Computed values

formula & space group & case & functional & remark & result & experiment \\
\hline
In3GaTe4 & Pm & - & r2SCAN+D3(BJ) & - & mean bond length between the Te site and its 3 nearest neighbours 2.804 Å & - \\
CoTi & Pm$\bar{3}$m & - & AM05 & doubtful & volume per atom 13 Å³/atom & - \\
M'-type lutetium orthotantalate & - & under biaxial strain of +3% in the (001) plane, other dimensions fixed & DFT (PBEsol) & - & mean nearest-neighbour distance 1.988 Å; shortest center-to-vertex distance in the Lu coordination polyhedron 2.223 Å; d$_{max}$ from Lu to its first coordination shell 2.768 Å & - \\
FePS3 & C2/m & -1.2% biaxial strain in the (001) plane & DFT (LDA) & not the ground state & volume per atom 16 Å³/atom & unstrained FePS3 (C2/m): volume 19.57 Å³/atom (diffraction) \\